Computed values

r²SCAN, of the electrons alone, at long wavelengths gives Ba4Sb2O in #107 a refractive index of 2.802 and a birefringence of 0.067. In experiments on LaAlO3 (R-3c), the refractive index is 2 (at 1240 nm, spectroscopic ellipsometry). r²SCAN, of the electrons alone, at long wavelengths gives rhombohedral LaAlO3 in R-3c a refractive index of 2.097 and a birefringence of 0.012.